DFT results

Crystal  Space group  System  experiment  Method  Result
cubic ordered Mg₀.₇₅Cd₀.₂₅O  Pm3̄m, no. 221  +2% biaxial strain in the (001) plane  -  DFT-PBEsol  average electron effective mass 0.24 mₑ
GaAlAs2  R3m  -  -  MACE-MPA-0 (machine-learned potential)  cell volume per atom 23.5 Å3/atom
alpha-magnesium chloride  R3̄m, no. 166  at 4 GPa  MgCl2 (R-3m) at ambient pressure: volume = 21.88 Å³/atom (diffraction)  MACE-MPA-0+D3(BJ) (machine-learned potential)  cell volume per atom 19.8 Å3/atom
L12 MnPt3  Pm-3m  -  ordered moment = 3.6 μB (for Mn, 77 K, neutron diffraction with magnetization)  r2SCAN+rVV10  spin polarisation near the Fermi level 17.24 %; highest spin magnetic moment among all atomic sites 4.041 μB
8H-zinc sulfide  -  -1.6% biaxial strain in the (0001) plane  unstrained ZnS (phase not stated): hole mass = 0.59 m_e  DFT-r2SCAN  hole effective mass (harmonic mean over directions) 0.468 mₑ; strain-induced change in total energy 5.263 meV/atom; mean in-plane stress σ∥ (positive = tensile) -2.659 GPa
gallium arsenide (GaAs)  -  +0.8% uniaxial strain along [110]  -  SevenNet-0 (machine-learned potential)  strain-induced change in total energy 0.338 meV/atom; uniaxial stress σ (positive in tension) 0.570 GPa
TaNb6N7  P-6m2  -2.4% biaxial strain in the (0001) plane  -  MACE-MPA-0 (machine-learned potential)  strain-induced change in total energy 31.97 meV/atom; mean in-plane stress σ∥ (positive = tensile) -20.40 GPa
Ta2O5  Pmmn  +0.75% biaxial strain in the (001) plane  -  vdW-DF  average electron effective mass 0.42 mₑ
KScHf2O6  Amm2  -  -  SCAN  theoretical direct gap Eg,dir 4.125 eV
hexagonal ReSeTe  P6̄m2, no. 187  -  -  PBE+D3(BJ)  cell volume per atom 21.6 Å3/atom
orthorhombic SnHfSi₂O₈  Immm, no. 71  -  -  DFT-PBE  hole effective mass (harmonic mean over directions) 1.641 mₑ
tetragonal V₂BiSmO₈  I4̄m2, no. 119  -  -  PBE+U  lattice parameter a 7.383 Å; unit-cell parameter c 6.473 Å
tetragonal yttrium oxytelluride (Y₂O₂Te)  I4/mmm, no. 139  +2% biaxial strain in the (001) plane  -  DFT-PBEsol  static dielectric constant 28.0
NiAgCuAl  F-43m  -  -  WC  average DOS within approximately ±0.2 eV of the Fermi level 0.439 states/eV per atom; mean Fermi velocity ⟨vF⟩ 7.865 10⁵ m/s
monoclinic CoFeB₂  P2₁/m, no. 11  -  -  DFT-PBEsol  cell volume per atom 7.7 Å3/atom
tetragonal ordered BaHf₀.₅Zr₀.₅O₃  P4/mmm, no. 123  +4.5% uniaxial strain along [100], other dimensions held  -  DFT-PBE  mean nearest-neighbor separation 2.298 Å; minimum first-shell distance around O 2.109 Å; maximum first-shell O–neighbour separation r_max 2.170 Å